Task: estimate the LDA result for AlN (F-43m).
Answer: volume 10.3 Å³/atom
In experiments on AlN (P63mc), the volume is 10.43 Å³/atom (diffraction).

Task: estimate the AM05 result for LaLuN2 (P4/mmm) (remark: without LO-TO splitting).
Answer: highest zone-center phonon 433 cm-1

Task: estimate the PBE+D3(BJ) result for an ultrathin sheet of Ga2SeS (biaxially strained in plane by +1%) (remark: doubtful).
Answer: electron affinity 4.04 eV

Task: estimate the vdW-DF-cx result for Ge2SiC (Pmm2) (at 9 GPa).
Answer: density of states within about 0.2 eV of the Fermi level 0.133 states/eV per atom

Task: estimate the PBEsol+D3(BJ) result for Cs2ClBr (R-3m).
Answer: volume 41.4 Å³/atom

Task: estimate the PBEsol result for the Na-Mg-Nb compound NaMg14Nb (P-6m2) ((11-20) biaxial strain, ε∥ = +3%, ε⊥ = 0) (remark: doubtful).
Answer: energy relative to the unstrained cell 10.11 meV/atom

Q: What does LDA give for the potassium tantalum vanadium oxide K2TaVO6 (P4/mmm) (remark: doubtful: it includes the strain energy of another functional's geometry)?
A: The formation energy is -2.74 eV/atom.

Task: estimate the PBEsol result for the Al-Ag-Cu compound Al2AgCu (P-6m2).
Answer: resistivity times mean free path, ρλ (mean over directions) 10.03 10⁻¹⁶ Ω m², resistivity times mean free path, ρλ (in the basal plane) 9.515 10⁻¹⁶ Ω m², resistivity times mean free path, ρλ (along c) 11.24 10⁻¹⁶ Ω m², Poisson's ratio (Hill average) 0.356, longitudinal speed of sound in a polycrystal 5.005 km/s and transverse speed of sound in a polycrystal 2.364 km/s

Q: What does PBE+U give for the calcium zinc manganese oxide Ca3ZnMnO6 (R-3c)?
A: The lattice constant a is 9.213 Å and the lattice constant c is 10.73 Å.
In the lab, Ca3ZnMnO6 (R-3c) shows a = 9.133, c = 10.623 Å (25 K, neutron powder diffraction).

Q: What does PBE give for the yttrium scandium aluminum nitride YSc2Al2N5 (R3m) ((10-10) biaxial strain, ε = +1.5%)?
A: The volume is 11.2 Å³/atom.

Q: What does PBE give for a sheet of SnPtSe4 (+1.5% biaxial strain in its plane)?
A: The energy relative to the unstrained cell is 4.609 meV/atom and the mean in-plane stress, positive in tension is 1.163 N/m.

Q: What does PBEsol give for Sn2GeSiO8 (C2) (-0.75% biaxial strain in the (100) plane)?
A: The longest distance from O to its first shell of neighbours is 1.966 Å and the strain normal to the (100) plane is 0.777 %.

Q: What does r²SCAN give for SnSi3Ge4 (P-43m) ((001) biaxial strain, ε = +2%) (remark: without LO-TO splitting)?
A: The highest zone-center phonon is 387 cm-1.

Task: estimate the PBE result for AlIn2SbAs2 (I-4m2).
Answer: volume 29.5 Å³/atom

Task: estimate the PBE result for B2 MgY (Pm-3m).
Answer: elastic constant C44 38.85 GPa, Poisson's ratio (Hill average) 0.283, longitudinal speed of sound in a polycrystal 4.526 km/s, transverse speed of sound in a polycrystal 2.491 km/s and elastic Debye temperature 274.0 K
Experiment gives MgY (Pm-3m) a C44 of 39 GPa.

Q: What does PBE give for the rubidium copper sulfide RbCu4S3 (P4/mmm) (under +3.6% shear between [110] and [001])?
A: The density of states within about 0.2 eV of the Fermi level is 0.518 states/eV per atom, the energy relative to the unstrained cell is 1.347 meV/atom and the shear stress is 0.659 GPa.